Simulation summary

r²SCAN+rVV10 predicts that CoBr2 (space group P-3m1) has an atomic volume of 24.4 Å3/atom.
PBEsol predicts that ordered W$_{0.125}$Mo$_{0.875}$ (space group P2/m) (+3.6% shear strain between [001] and [010]) has an average distance from each atom to its closest neighbor of 2.669 Å, a shortest bond length from Mo to its first coordination sphere of 2.665 Å and a longest Mo bond length in the first coordination shell of 2.756 Å.
r2SCAN gives ordered Sn$_{0.5}$Ge$_{0.5}$ (space group P$\bar{3}$m1) an atomic volume of 28.8 Å3/atom.
LDA predicts that ordered Ge$_{0.5}$Si$_{0.5}$O$_{2}$ (space group Cmmm) (+1.2% uniaxial strain along [001]) has a calculated minimum direct band gap of 2.722 eV.
WC predicts that PbMgSeTe (space group P3m1) (at 4.5 GPa) has an atomic volume of 30.4 Å3/atom.
PBEsol predicts that PdNi3Ge4 (space group Pm) has an atomic volume of 13.8 Å3/atom.
TPSS predicts that ordered GeHf$_{0.5}$Ti$_{0.5}$O$_{3}$ (space group Fm$\bar{3}$m) (on the lattice of Sn2HfTiO6) (remark: doubtful) has a reciprocal of the direction-averaged inverse hole effective mass of 1.548 m_0.
PBEsol gives ordered Si$_{0.5}$Ge$_{0.375}$Sn$_{0.125}$ (space group Pm) (-1% biaxial strain in the (001) plane) a calculated electronic band gap of 0.00 eV.
PBEsol predicts that AlB3P4 (space group P-43m) (remark: without LO-TO splitting) has a highest Γ-point phonon frequency of 698 cm⁻¹.
GLLB-SC predicts that ZrSi$_{3}$O$_{8}$ (space group Fmm2) (+3% biaxial strain in the (100) plane) (remark: doubtful) has a reciprocal of the direction-averaged inverse hole effective mass of 2.154 m_0.
r2SCAN predicts that zinc blende Si$_{0.5}$Ge$_{0.5}$ (at 4 GPa) (remark: without LO-TO splitting) has a highest Γ-point phonon frequency of 433 cm⁻¹. As measured, Si0.5Ge0.5 (diamond-type random alloy, Fd-3m) has a highest zone-centre phonon of 490 cm⁻¹ (film, 300 K, Raman scattering).
PBE gives TiCoMoAl (space group F-43m) (on the lattice of TiWMoAl) a net magnetic moment μ of 0.80 μ_B/atom.
LDA predicts that ZrSe2 (space group Pca21) (remark: doubtful: it includes the strain energy of another functional's geometry) has a relative energy vs. the P21/c polymorph of 35.38 meV per atom.
SCAN gives Nb$_{2}$Se$_{5}$ (space group Pmm2) a DOS within ~0.4 eV of E$_{F}$ of 0.430 states/eV per atom.
PET-MAD-S 1.6 (machine-learned potential) gives YIn$_{2}$AlN$_{4}$ (space group I$\bar{4}$m2) an atomic volume of 12.2 Å3/atom.
r2SCAN gives LaMnSi (space group P4/nmm) a DOS within ~0.2 eV of E$_{F}$ of 0.617 states/eV per atom, a spin polarization around the Fermi energy of -74.17 % and a maximum site-projected spin moment of 2.225 Bohr magnetons. As measured, it has an ordered moment of 3.27 μB (for Mn, at 1.4 K, by neutron diffraction, on a polycrystal).
PBEsol predicts that ZnSiO3 (space group Imm2) (-2.4% biaxial strain in the (100) plane) has a longest O bond length in the first coordination shell of 2.011 Å and a (100) out-of-plane strain of 1.355 %.
GFN1-xTB (tight binding) predicts that In$_{3}$P$_{2}$As (space group P3m1) has an atomic volume of 27.0 Å3/atom.
rigid-ion Morse (force field) gives ordered Sn$_{0.5}$Si$_{0.5}$O$_{2}$ (space group Cmmm) (+2.4% biaxial strain in the (001) plane, other dimensions held) an E$_{strained}$ − E$_{unstrained}$ of 20.66 meV per atom and an average of the two in-plane principal stresses (tension taken as positive) of 12.86 GPa.
PBE predicts that W$_{2}$Ni$_{3}$Si Laves phase (-1.5% uniaxial strain along [0001]) has an average transverse strain of 0.415 %.
PET-MAD-S 1.6+D3(BJ) (machine-learned potential) predicts that wurtzite cadmium(II) telluride (space group P6$_{3}$mc) has an elastic stiffness constant C$_{44}$ of 10.54 GPa, a ν (Hill average) of 0.355, a longitudinal sound speed in the polycrystalline material of 3.147 km/s, a polycrystalline shear wave velocity of 1.492 km/s and a Debye temperature Θ$_{D}$ from the average sound velocity of 153.5 K. Experiment gives CdTe (F-43m) a Debye temperature of 160 K (calorimetric, limit T to 0 K). Experiment gives CdTe (zincblende, F-43m) a Poisson's ratio of 0.41, a longitudinal speed of sound of 3.4 km/s (300 K) and a transverse speed of sound of 1.7 km/s (300 K).
PET-OMat-S (machine-learned potential) predicts that cubic perovskite caesium tin chloride has a bulk modulus B of 22 GPa.
PET-OMat-S+D3(BJ) (machine-learned potential) predicts that ordered GaSe$_{0.75}$S$_{0.25}$ (space group P3m1) has an atomic volume of 23.7 Å3/atom.
r2SCAN gives ordered In$_{0.5}$Al$_{0.25}$Ga$_{0.25}$P$_{0.75}$As$_{0.25}$ (space group Cm) an atomic volume of 23.5 Å3/atom.